Calculated properties

GaAl6 (C2/m), neutral Al vacancy (next to 12 Al), 35-atom cell, Al-rich by DFT (PBEsol) -> formation energy E_f 0.78 eV
ordered Ge0.5Si2.5N4 (Pm) by r2SCAN meta-GGA -> calculated VBM–CBM gap 4.63 eV
ordered Mg0.5Hg0.5Se (R3m), (11-20)-oriented surface, 8.6 Å thick layer by r2SCAN meta-GGA -> surface energy γ 0.34 J/m²
Ta4NbC5 (R-3m) by DFT (PBEsol) -> DOS near E_F (about ±0.4 eV) 0.315 states/eV per atom
Ge3Si2C3 (P3m1) by DFT (PBE) -> E_form 0.43 eV per atom
manganese monophosphide (MnP) (Pnma), (001)-oriented surface, 11.6 Å thick layer by PET-OMat-S (machine-learned potential) -> surface energy γ 1.87 J/m²
NaLaZn2Cd2P4 (Pm) by DFT (PBEsol) -> E_form -0.51 eV per atom
LiBeAs (P4/nmm), neutral As vacancy, 48-atom cell by AM05 (remark: doubtful) -> net spin magnetization integrated over the cell 0.099 Bohr magnetons, max. atomic spin moment m_s 0.017 Bohr magnetons
FeB-type hafnium monosilicide by DFT (PBEsol) -> DOS near E_F (about ±0.4 eV) 0.276 states/eV per atom
Si3GeC2 (Cc), (010) surface, 5.1 Å film by MS2 -> workfunction 5.17 eV
W3TiSi2C6 (P31m) by r2SCAN meta-GGA -> E_form 0.21 eV per atom
AgAl (P-6m2), (11-20)-oriented surface, 8.8 Å thick layer by DFT (PBEsol) -> workfunction 4.16 eV
Hf2CN (R-3m), neutral C vacancy, 28-atom cell by DFT (PBEsol) -> avg. 1NN radial relaxation around the defect (+ outward, − inward) 0.084 Å, maximum host-atom displacement Δr_max 0.086 Å
CoMn (Pm-3m), (110)-oriented surface, 9.9 Å thick layer by DFT (PBE) -> DOS near E_F (about ±0.2 eV) 1.117 states/eV per atom, spin polarization near the Fermi level 38.71 %, max. atomic spin moment m_s 3.116 Bohr magnetons
Sc2TaNbRu4Si4 (Pm) by r²SCAN+rVV10 -> DOS near E_F (about ±0.4 eV) 0.463 states/eV per atom
Cs2KCrF6 (Fm-3m) by DFT (PBEsol) -> lattice parameter along the a axis 8.942 Å, mass per unit volume 4.375 g/cm³, ⟨d_NN⟩ 2.234 Å, mean Cs–neighbor distance (12 nearest neighbors) 3.177 Å; vs measured: a = 9.004 Å (diffraction)